First-principles data

formula  symmetry  system  functional  remark  result  experiment
Sr2ZnAs2  P3m1  -  LDA  doubtful: it includes the strain energy of another functional's geometry  E_form -0.84 eV/atom  -
CoPd3  I4/mmm  -  LDA  -  N(E) within ~0.2 eV of EF 1.213 states/eV per atom; Fermi velocity averaged over the Fermi surface 2.756 10⁵ m/s; DOS spin polarization near EF -63.80 %; highest spin magnetic moment among all atomic sites 2.027 μB  CoPd3 (alloy, Fm-3m): ordered moment = 2 μB (for Co, neutron diffuse scattering)
A-La2O3  -  [1-100] axis strained uniaxially by +2%  r2SCAN  -  atomic volume 16.4 Å^3/atom  unstrained La2O3 (Ia-3): volume = 18.62 Å³/atom (diffraction)
trigonal AgAu  P-3m1, no. 164  -  r2SCAN+SOC  -  E_form -0.03 eV/atom  Ag0.5Au0.5 (alloy, Fm-3m): formation enthalpy = -0.95 kcal/mol (solid solution)
trigonal SnHgSe  P3m1, no. 156  -  r2SCAN  -  atomic volume 29.0 Å^3/atom  -
monoclinic W2ZrS6  C2/m, no. 12  -  HSE06+D3(BJ)  -  computed VBM–CBM gap 0.00 eV  -
triclinic ordered AgIn0.5Al0.5SSe  P1, no. 1  -  HISS  -  computed Eg^dir 2.453 eV; hole effective mass mh* harmonically averaged over directions 0.563 mₑ; G_Hill 19.27 GPa; E_VRH 52.17 GPa; Poisson's ratio (Voigt–Reuss–Hill average) 0.353; longitudinal wave speed cL in a polycrystal 4.152 km s⁻¹  -
tetragonal ordered Ge0.3Si0.7  I-4m2, no. 119  -  PBEsol  -  computed VBM–CBM gap 0.30 eV  Ge0.3Si0.7 (alloy, amorphous): optical gap = 1.5 eV (film, hydrogenated (a-Si1-xGex:H))
trigonal Ga2NP  P3m1, no. 156  (10-10)-plane biaxial strain: -1.2%  PET-OMat-S (machine-learned potential)  -  atomic volume 15.8 Å^3/atom  -
trigonal ScCsGeBr6  P312, no. 149  under +4.5% shear between [11-20] and [0001]  PBEsol  -  strain energy 1.112 meV atom⁻¹; σ_shear 0.197 GPa  -
tetragonal ordered Hf1.5Ti0.5Rh  P4mm, no. 99  ε_biax = -2.25% in the (001) plane, all other strains zero  PET-OMAD-S (machine-learned potential)  -  minimum optical phonon frequency ω_min at the Γ point (imaginary modes negative) 71.89 1/cm  -
Rb2PbCd2Se4  C2/m  +3% uniaxial strain along [010]  PBEsol  without LO-TO splitting  ω_max(Γ) 197 1/cm  -
1T-HfSe2  -  [0001] axis strained uniaxially by -1%  r2SCAN+D3(BJ)  -  strain energy 0.360 meV atom⁻¹; uniaxial tensile stress (negative in compression) -0.395 GPa  -
rhombohedral ordered Sc0.625Ga0.375N  R-3m, no. 166  -  PET-MAD-S 1.6 (machine-learned potential)  -  atomic volume 10.6 Å^3/atom  -
K2HSeI  P21/m  -  r2SCAN  -  hole effective mass mh* harmonically averaged over directions 1.578 mₑ; highest Γ-point phonon frequency of the simulation cell 2362 1/cm  -
Ga2PSb  R3m  -  PET-OMAD-S (machine-learned potential)  -  atomic volume 24.1 Å^3/atom  -